First-principles data

Task: estimate the r²SCAN result for Sc2Pt2Al (Immm, no. 71).
Answer: Debye temperature derived from elastic moduli 290.6 K

Task: estimate the SevenNet-l3i5 (machine-learned potential) result for enargite-type Cu3PSe4 (uniaxial strain ∥ [100]: +1%).
Answer: energy relative to the unstrained structure 0.279 meV/atom and uniaxial stress (tension positive) 0.429 GPa

Q: What does r²SCAN+rVV10 give for HfNbSnS6 (R3, no. 146)?
A: The c33 is 34.13 GPa, the c44 is 10.56 GPa and the ν (Hill average) is 0.227.

Task: estimate the HSE06+D3(BJ) result for C32H26N2O4 (P-1, no. 2) (remark: doubtful: the cell isn't fully relaxed).
Answer: volume 8.8 Å^3/atom
When it is measured, the volume is 8.84 Å³/atom (150 K, diffraction).

Q: What does PET-MAD-S 1.6 (machine-learned potential) give for ordered Rb0.5Li0.5HBrCl (P1, no. 1)?
A: The speed of sound (shear waves, polycrystal) is 1.544 km s⁻¹ and the Debye temperature derived from elastic moduli is 173.9 K.

Task: estimate the GGA-PBEsol result for Zr4AlCN4 (Imm2).
Answer: D(E) averaged from about 0.2 eV below to about 0.2 eV above E_F 0.235 states/eV per atom

Task: estimate the PET-MAD-S 1.6 (machine-learned potential) result for In2Pd6B (Fm-3m, no. 225).
Answer: formation energy from the elements -0.56 eV/atom

Q: What does mBEEF give for Na2UO3 (C2/m, no. 12) (remark: doubtful: the cell isn't fully relaxed)?
A: The volume is 14.0 Å^3/atom.

Q: What does MACE-MPA-0 (machine-learned potential) give for ordered Sc0.8Ga0.2N (I4/m, no. 87)?
A: The c44 is 149.1 GPa, the ν (Hill average) is 0.225, the longitudinal sound speed in the polycrystalline material is 8.818 km s⁻¹, the speed of sound (shear waves, polycrystal) is 5.253 km s⁻¹ and the Debye temperature derived from elastic moduli is 775.6 K.

Q: What does r²SCAN give for C15 TaV2?
A: The density ρ is 10.49 g/cc, the average nearest-neighbor distance is 2.655 angstrom, the unit-cell edge length a is 7.101 angstrom and the ⟨d_NN⟩ (V site, 6-fold coordination) is 2.510 angstrom.
When it is measured, a = 7.16 Å (MgCu2 type, neutron diffraction).

Task: estimate the r²SCAN result for ScPtCuGa (F-43m, no. 216).
Answer: volume 15.4 Å^3/atom

Task: estimate the HSE result for Cd3PtGa3Ge2 (P-62m, no. 189) (at 6 gigapascals) (remark: doubtful).
Answer: D(E) averaged from about 0.2 eV below to about 0.2 eV above E_F 0.248 states/eV per atom

Q: What does r²SCAN+D3(BJ) give for C16H22O8 (P-1, no. 2)?
A: The minimum optical phonon frequency ω_min at the Γ point (imaginary modes negative) is 51.38 1/cm.

Q: What does r²SCANh give for SrTe3 (P-42_1m, no. 113)?
A: The calculated minimum direct band gap is 1.618 eV.

Q: What does r²SCAN give for Cu3Ag3Sn2Bi2 (Pm, no. 6)?
A: The volume is 20.2 Å^3/atom.

Task: estimate the PET-OMat-S (machine-learned potential) result for ordered Mg0.5Hg0.25Zn0.25S (R3m, no. 160).
Answer: volume 23.3 Å^3/atom

Q: What does r²SCAN give for ZrMnPt2 (Pmmm, no. 47) (remark: not the ground state)?
A: The magnetic moment is 0.00 μB/atom.

Q: What does GFN1-xTB (tight binding) give for rock-salt TiN (Fm-3m, no. 225)?
A: The volume is 9.2 Å^3/atom.
Measurements on it find a volume of 9.49 Å³/atom (diffraction).

Q: What does HSE give for NbAuAl (P6_3/mmc, no. 194)?
A: The c33 is 263.9 GPa, the c44 is 79.92 GPa, the ν (Hill average) is 0.297, the longitudinal sound speed in the polycrystalline material is 5.153 km s⁻¹, the speed of sound (shear waves, polycrystal) is 2.771 km s⁻¹ and the Debye temperature derived from elastic moduli is 360.9 K.

Task: estimate the LDA result for BaCo2Si (Pmmn, no. 59).
Answer: D(E) averaged from about 0.2 eV below to about 0.2 eV above E_F 1.217 states/eV per atom, near-E_F spin polarization -47.45 % and largest local magnetic moment (spin contribution) 0.989 μ_B

Task: estimate the r²SCAN result for La3Ni2S6 (I4/mmm, no. 139) (+2.4% biaxial (001) strain at constant perpendicular cell length).
Answer: average nearest-neighbor distance 2.612 angstrom, shortest Ni–X distance (X in the first shell) 2.401 angstrom and longest Ni bond length in the first coordination shell 2.401 angstrom

Q: What does PET-OMat-S (machine-learned potential) give for YSc3Sb3Te (Immm) (Immm order with 50% unlike pairs)?
A: The modulus of rigidity (Hill average) is 32.50 GPa, the modulus of elasticity (Hill average) is 82.87 GPa, the ω_max(Γ) of the simulation cell is 201.8 1/cm, the ΔE vs. Amm2 order is 14.55 meV/atom, the ν (Hill average) is 0.275 and the longitudinal sound speed in the polycrystalline material is 4.341 km s⁻¹.

Q: What does r²SCAN give for CaF2 (Fm-3m) (+1.5% biaxial strain in the (110) plane)?
A: The volume is 13.6 Å^3/atom.
Experiment gives unstrained CaF2 (Fm-3m) a volume of 13.50 Å³/atom (100 K, diffraction).

Q: What does HSE give for Cu2SnS2Te (Imm2)?
A: The calculated E_gap is 0.82 eV.